When FeCr3S6 (R-3) is calculated with r²SCAN, the energy of formation is -0.88 eV/atom.
When RbCuHf2Te5 (Cmcm) is calculated with r²SCAN, the energy of formation is -0.95 eV/atom.
We ran r²SCAN on ZrTi2O (#65) and found that its energy of formation is -1.56 eV/atom.
We ran r2SCAN+rVV10 on Ba2BiCuSe4 (#122) and found that its energy of formation is -1.23 eV/atom.
We ran r2SCAN+rVV10 on Na2BiSb (#14) and found that its energy of formation is -0.39 eV/atom.
We ran r2SCAN+rVV10 on BaFeON (#24) and found that its energy of formation is -1.37 eV/atom.
When U4FeSi3 (#6) is calculated with r²SCAN, the energy of formation is -0.22 eV/atom.
When V3MoSiB4 (Pmmn) is calculated with PBE, the energy of formation is -0.68 eV/atom.
We ran r²SCAN on NaOCN (Pmn21) and found that its energy of formation is -1.02 eV/atom.
We ran r²SCAN on Cs3LiSn4 (#115) and found that its energy of formation is -0.36 eV/atom.
When LiAlH4 (Pnc2) is calculated with r²SCAN, the energy of formation is -0.22 eV/atom. Experimentally, LiAlH4 (P21/c) has a formation enthalpy of -116 kJ/mol.
When CsMnFeS3 (#20) is calculated with r²SCAN, the energy of formation is -1.08 eV/atom.
When Ag2Ni2TiO5 (#6) is calculated with r2SCAN+U, the energy of formation is -1.52 eV/atom.
We ran r²SCAN on NaZnF3 (Im-3) and found that its energy of formation is -2.75 eV/atom. In the lab, NaZnF3 (Pnma) shows a formation enthalpy of -1341 kJ/mol (powder, 298 K, quantitative DTA of the reaction NaF + ZnF2).
We ran r²SCAN on Rb2AuI (#225) and found that its energy of formation is -0.98 eV/atom.
We ran LDA on Lu3InO6 (R-3) and found that its energy of formation is -3.37 eV/atom.
When La2Co (P-3m1) is calculated with r²SCAN, the energy of formation is -0.01 eV/atom.
When KBSe3 (Cc) (no spin) is calculated with r2SCAN+rVV10, the energy of formation is -0.64 eV/atom.
We ran r2SCAN+U on Na3TiF6 (P21/c) and found that its energy of formation is -3.31 eV/atom.
We ran r2SCAN+rVV10 on GaCrReO6 (#102) and found that its energy of formation is -2.05 eV/atom.
When Cs2NaAl3F12 (R-3m) is calculated with PBE, the energy of formation is -3.35 eV/atom.
We ran r²SCAN on LaPt4Cd (#216) and found that its energy of formation is -0.90 eV/atom.
We ran HSE06 on Ba2TiReO6 (#225) and found that its energy of formation is -2.69 eV/atom.
When SrCu2As2 (#139) is calculated with r²SCAN, the energy of formation is -0.60 eV/atom.
When NaFeO2 (P3121) is calculated with PBE, the energy of formation is -1.49 eV/atom. In experiments on NaFeO2 (orthorhombic, Pna21), the formation enthalpy is -698.3 kJ/mol (298 K).
When Li3TaS4 (#186) is calculated with r²SCAN, the energy of formation is -1.35 eV/atom.
We ran r2SCAN+D4 on AgBiP2S6 (#2) and found that its energy of formation is -0.36 eV/atom.
We ran HSE06 on CaHf(PO4)2 (#12) and found that its energy of formation is -2.95 eV/atom.
We ran r2SCAN+U on La2MnGaO6 (P21/c) and found that its energy of formation is -3.03 eV/atom.
We ran r²SCAN on Ra2CuWO6 (#139) and found that its energy of formation is -2.41 eV/atom.
We ran HSE06 on MgBe2BP2O8(PO4) (#5) and found that its energy of formation is -2.58 eV/atom.
We ran PBE on Ta2VB2 (#127) and found that its energy of formation is -0.76 eV/atom.